compound  symmetry  expt.  functional  computed VBM–CBM gap [eV]
iridium gallium phosphide Ir3Ga3P4  Im-3m  -  HSE06  0.00
Be2PoSe  I-42d  -  HSE06  2.49
orthorhombic cadmium diphosphide  -  CdP2 (phase not stated): band gap 2.02 eV  r2SCANh  2.12
BeSc2Se4  Pnma  -  HSE06  2.23
germanium monosulfide (GeS)  R-3m  GeS (orthorhombic, Pnma): band gap 1.8 eV  HSE06  0.48
Gd2Ba6Te3O18  R-3m  -  HSE06  4.66
lutetium scandium aluminum oxide LuScAl2O6  Pmc21  -  r2SCANh  6.01
rock-salt barium telluride  -  -  r²SCAN  2.00
CaLaAgS3  Pnma  -  r²SCAN  1.89
lithium magnesium zinc arsenide Li3Mg2ZnAs3  I-4m2  -  DD-RSH-CAM with spin-orbit coupling  1.64
cesium cadmium bismuth telluride Cs3CdBiTe  Pmc21  -  r²SCAN  0.68
Ga7BN8  Cm  -  r²SCAN  2.54
Mo2V2LaBa3O12  Pn-3m  -  r²SCAN  0.00
titanium tungsten oxide TiWO5  P-1  -  HSE06  3.77
Ge2Br  P-3m1  -  HSE06  0.72
ZnSiSbAs  Cc  -  HSE06  1.45
tungsten dinitride (WN2)  P-6m2  -  an optimally tuned hybrid with spin-orbit coupling  1.14
magnesium beryllium oxide MgBeO2  I-42d  -  DD-RSH-CAM  8.64
Mg2NbO2F3  Pnma  -  HSE06  0.74
Ga2Se5  C2  -  HSE06  2.30
ordered Sn0.2Si0.8  R-3m  -  HSE06  0.49
BiCdO2Br  Pnma  BiCdO2Br (alloy, I4/mmm): band gap 2.76 eV (nanostructure, diffuse reflectance)  HSE06+D3  3.32
Zn2I3Cl3  C2  -  r2SCANh  2.84
strontium tantalum oxide Sr5Ta4O15  P-3m1  band gap 4.75 eV (hexagonal, powder)  HSE06  4.45